Computed values

ClHoS in Pmmn, #59, ε_[001] = -0.75%, uniaxial by HSE06+D3(BJ) => total magnetic moment per atom 1.33 μ_B/atom
SrCu3O4 in Cmmm by r²SCAN-L => total magnetic moment per atom 0.12 μ_B/atom
BaO₆PbScTi in F4̄3m, #216 by DFT (r2SCAN) (remark: doubtful) => total magnetic moment per atom 0.10 μ_B/atom
Co2FeSi in Fm-3m by PBEsol+SOC => total magnetic moment per atom 1.33 μ_B/atom; vs experiment: saturation moment per atom 1.482 μB (powder, 4.2 K, SQUID magnetometry)
C₂NiU in P4/nmm, #129 by PBEsol+SOC => total magnetic moment per atom 0.11 μ_B/atom
FeSbSc in P6₃mc, #186, alternating spin-up and spin-down (0001) planes by DFT-PBEsol => total magnetic moment per atom 0.00 μ_B/atom
Ni₂Pt₂Rh in C2/m, #12 by DFT-PBEsol => total magnetic moment per atom 0.40 μ_B/atom
CaCoFeGe₂ in I4̄m2, #119 by DFT-PBEsol => total magnetic moment per atom 0.05 μ_B/atom
fcc H₂Np, (001) in-plane biaxial strain of +1.6% by rVV10 (remark: not the ground state) => total magnetic moment per atom 1.31 μ_B/atom
C₄H₁₂Br₄FeP in F4̄3m, #216, +2% equibiaxial strain in (001), other strain components zero by rVV10 => total magnetic moment per atom 0.23 μ_B/atom
GdSn₃ in P4/mmm, #123, -1.5% strain along [110], no Poisson relaxation by DFT-PBEsol => total magnetic moment per atom 0.00 μ_B/atom
HfZr2VN4 in Cm, +1.5% uniaxial strain along [100] by hybrid DFT (HSE06) => total magnetic moment per atom 0.00 μ_B/atom
IrU in P2₁/c, #14, ε_[010] = +1.5%, uniaxial by hybrid DFT (HSE06) => total magnetic moment per atom 1.02 μ_B/atom; vs experiment: unstrained IrU (P21/c): net moment 0.25 μB/atom
Br₆MnSr₂ in R3̄, #148 by rev-vdW-DF2 => total magnetic moment per atom 0.56 μ_B/atom
FeMoO₆Sr₂ in P4/mmm, #123 by DFT-PBEsol => total magnetic moment per atom 0.33 μ_B/atom; vs experiment: FeMoO6Sr2 (perovskite, Fe/Mo ordered): saturation moment per atom 0.4 μB (approximate, low temperature, extrapolated to full Fe/Mo order, neutron powder diffraction)
Fe₃GeMn₂ in P6₃/mmc, #194 by DFT (r2SCAN) => total magnetic moment per atom 2.40 μ_B/atom